Calculated properties

orthorhombic caesium lead bromide; SevenNet-0+D3(BJ) (machine-learned potential); formation energy per atom -1.56 eV atom⁻¹
hexagonal ordered Hf0.5Zr0.5N (space group P-6m2), (11-20) surface plane, 9.4 Å thick film; vdW-DF-cx (remark: doubtful: it includes the strain energy of another functional's geometry); E_surf 3.15 J m⁻²
LiMg3Ag4 (space group Im-3m), neutral Ag-on-Mg antisite, 32-atom cell, from the pure elements; PET-MAD-S 1.6 (machine-learned potential); E_form 0.49 eV
tetragonal ordered Hf0.25Zr0.5Ti0.25O2 (space group I-42m); PBEsol; ρ 6.859 g/cm³; avg. NN distance r_NN 1.979 angstrom; lattice parameter a 5.014 angstrom; unit-cell edge length c 10.34 angstrom; avg. distance from Zr to its 4 NNs 2.050 angstrom; avg. distance from Ti to its 4 NNs 1.854 angstrom
PbSnOF2 (space group Pmmn), (100) surface, 15.9 Å film; PBE+D3; conduction band minimum below the vacuum level 3.48 eV
YB4 (space group P4/mbm), (100) surface, 3.5 Å film; r2SCAN (remark: doubtful: it includes the strain energy of another functional's geometry); E_surf 2.13 J m⁻²
hexagonal indium(II) sulfide (space group P6_3/mmc), isolated sheet, number of layers: 1; HSE06@PBE; calculated bandgap energy 2.71 eV [experiment: bulk InS (orthorhombic, Pnnm): band gap = 1.9 eV]
zincblende gallium monophosphide (space group F-43m); GW (G0W0@PBE); calculated bandgap energy 1.99 eV [experiment: band gap = 2.26 eV (300 K)]
3R-MoTe2 (space group R3m), sheet, 2 layers; LDA (remark: doubtful); conduction band minimum below the vacuum level 4.04 eV [experiment: MoTe2 (P63/mmc): electron affinity = 4.14 eV (film, 5.6 nm, UPS valence edge combined with the Tauc gap)]
trigonal ordered Mg0.5Zn0.5O (space group P3m1), (11-20) surface plane, 4.9 Å thick film; rigid-ion Morse (force field); E_surf 1.27 J m⁻²
D03 TaW3, (1 1 0) surface plane, 9.0 Å thick film; PBEsol; work function φ 4.80 eV
MgCuSn (space group F-43m); PBEsol; lattice parameter a 6.156 angstrom; ρ 5.882 g/cm³; avg. NN distance r_NN 2.665 angstrom; minimum distance between any two atoms 2.665 angstrom [experiment: a = 6.224 Å (diffraction)]
rhombohedral ordered PtS0.5Te0.5 (space group R3m); PET-MAD-S 1.6 (machine-learned potential) (remark: doubtful: it includes the strain energy of another functional's geometry); formation energy per atom -0.32 eV atom⁻¹
c-boron nitride; PET-OMAD-S (machine-learned potential); bulk modulus K 364 GPa [experiment: bulk modulus = 400 GPa (zinc blende, 300 K, adiabatic, derived from elastic constants)]
monoclinic ordered GeS0.2Te0.8 (space group Cm), neutral missing Te atom (site 3 of 4), supercell size: 30 atoms, reference: pure elements; PBE; E_form 2.27 eV
monoclinic IrPtSi2 (space group P2_1/m), neutral missing Ir atom, cell size N_atoms = 32; PBEsol; density of electronic states g(E) within roughly 0.4 eV on either side of the Fermi level 0.180 states/eV per atom